Compound & Symmetry & Case & Functional & Remark & Result & experimental value \\
\hline
baddeleyite TiO2 & - & titanium-site niobium, 25% Nb & r²SCAN & - & net spin magnetisation per cell 1 μB; largest single-site spin moment (m_max) 0.293 μB & - \\
Cu2ZnTiSe4 & C2 & - & PET-MAD-S 1.6 (machine-learned potential) & - & average volume per atom 22 A^3/atom & - \\
CaCu5-type YNi5 & - & - & GGA-PBEsol & - & average volume per atom 13 A^3/atom & volume 13.58 Å³/atom (diffraction) \\
tetragonal TaAs & I41md & (110) face, 6.1 Å film & PW91 & - & vacuum work function 4.1 eV & - \\
Li2FeTe2 & P-4m2 & W substituting for Fe, 16.7% W & revPBE & not the ground state & density of states within about 0.4 eV of the Fermi energy 0.515 states/eV per atom; spin polarization near EF -96.32 %; net spin magnetisation per cell 16 μB; largest single-site spin moment (m_max) 3.423 μB & - \\
monoclinic Si5C3Ge2 & C2 & - & GGA-PBEsol & without LO-TO splitting & highest Γ-point phonon frequency 730 1/cm & - \\
Ba4Mg2In2Si3Ge & Fmm2 & - & LDA & - & density of states within about 0.4 eV of the Fermi energy 0.482 states/eV per atom & - \\
monoclinic Ni3Sn4 & C2/m & (110) face, 3.8 Å film & GGA-PBEsol & - & vacuum work function 4.4 eV & - \\
monoclinic Si5GeN8 & Pm & nitrogen-site carbon (site 8 of 8), 6.25% C & HSE06@PBE & - & computed largest gap near EF 2.990 eV; computed energy of the lowest unoccupied state relative to the highest occupied state 1.932 eV; net spin magnetisation per cell 1 μB; largest single-site spin moment (m_max) 0.227 μB & - \\
rhombohedral GeBi2Te4 & R-3m & tellurium-site arsenic (3-fold site), 1 in 16 & PET-MAD-S 1.6 (machine-learned potential) & doubtful: it includes the strain energy of another functional's geometry & substitutional energy 0.8 eV & - \\
orthorhombic Pd2GeSi & Pmc21 & - & LDA (VWN) & - & density of states within about 0.4 eV of the Fermi energy 0.279 states/eV per atom & - \\
In2SeS & P-6m2 & Zn substituting for In (next to 1 In and 3 S), 25% Zn & RPBE+D3+U & - & computed largest gap near EF 0.610 eV; computed energy of the lowest unoccupied state relative to the highest occupied state 0.000 eV & - \\
hexagonal AgRu & P-6m2 & (11-20) face, 6.7 Å film & r²SCAN & - & density of states within about 0.2 eV of the Fermi energy 0.924 states/eV per atom & - \\
monoclinic Mo3Ni2 & C2/m & - & LAK & - & computed band-gap energy 0.0 eV & - \\
cubic Li3Mg5 & Im-3m & - & GGA-PBEsol & - & average volume per atom 21 A^3/atom & - \\
Ti3MoRuCo & P4mm & Ta substituting for Ti (next to 4 Mo and 4 Ru), under +0.5% of biaxial strain in the (001) plane, 8.33% Ta & GGA-PBE & - & density of states within about 0.4 eV of the Fermi energy 0.769 states/eV per atom; spin polarization near EF 1.72 %; net spin magnetisation per cell 1.337 μB; largest single-site spin moment (m_max) 0.574 μB & - \\
rhombohedral WSTe & R3m & nanosheet, 1 layer & LDA & doubtful & ionisation energy 6.0 eV & - \\
monoclinic SnSi3 & C2/m & (110) face, 11.6 Å film, hydrogen-capped & MACE-MPA-0 (machine-learned potential) & - & surface energy referenced to the bulk and molecular H2 0.148 J/m² & - \\
trigonal Ge3Si & P3m1 & (11-20) face, 5.9 Å film, hydrogen-capped & GGA-PBE & - & E_vac − E_CBM 3.1 eV & - \\
MoReS4 & Pmma & neutral Re-on-Mo antisite, 24-atom cell & LDA & - & density of states within about 0.4 eV of the Fermi energy 0.407 states/eV per atom & - \\
orthorhombic HfTiO4 & Pmn21 & neutral hafnium vacancy, 24-atom cell & vdW-DF2 & doubtful: the cell isn't fully relaxed & net spin magnetisation per cell 4 μB; largest single-site spin moment (m_max) 0.997 μB & - \\
scheelite-type YVO4 & I41/a & - & GGA-PBE & - & length of lattice vector a 5.064 Å; c 11.31 Å; calculated density 4.668 g/cc; ⟨dNN⟩ 1.842 Å; smallest interatomic separation 1.736 Å & a = 5.032, c = 11.233 Å (powder, synchrotron X-ray diffraction); YVO4 (zircon, I41/amd): density 4.23 g/cm³ (single crystal) \\
MgZnSe2 & P3m1 & (11-20) surface, 10.4 Å film & PBE0@PBE & - & E_vac − E_CBM 3.0 eV & - \\
AgAl3 & C2/m & (010) surface, 5.9 Å film & GGA-PBE & - & ⟨dNN⟩ 2.735 Å; height difference between the highest and lowest nuclei in the film 4.226 Å; smallest interatomic separation 2.678 Å & - \\
o-HfO2 & Pca21 & (010) face, 10.1 Å film & GGA-PBE & - & surface formation energy 1.8 J/m² & - \\
NbC & F-43m & - & TPSS & - & density of states within about 0.4 eV of the Fermi energy 0.487 states/eV per atom & - \\
delta-WN & P-6m2 & (11-20) face, 5.7 Å film & GGA-PBEsol & - & surface formation energy 2.0 J/m² & - \\
rhombohedral InTe & R3m & nanosheet, 1 layer & PBE+D3(BJ) & - & computed band-gap energy 1.6 eV & InTe (P63/mmc): band gap 2.1 eV (film, 1 layer, scanning tunnelling spectroscopy) \\
tetragonal Al3BN4 & P-42m & aluminum-site silicon (site 2 of 2), under +2.4% of biaxial strain in the (001) plane, 1 in 12 & GGA-PBEsol & - & length of lattice vector a 4.297 Å; c 4.152 Å; average nearest-neighbor distance at the 4-coordinate dopant site 1.745 Å; atomic volume change ΔΩ/Ω0 1.371 % & - \\
monoclinic Hf3VSe8 & C2/m & - & r²SCAN+rVV10 & doubtful & average volume per atom 24 A^3/atom & - \\
rhombohedral MoPBr & R3m & nanosheet, 4 layers & LDA & doubtful & vacuum work function 3.9 eV & - \\
ferroelectric NaNO2 & - & - & SevenNet-0 (machine-learned potential) & - & average volume per atom 14 A^3/atom & volume 13.83 Å³/atom (diffraction) \\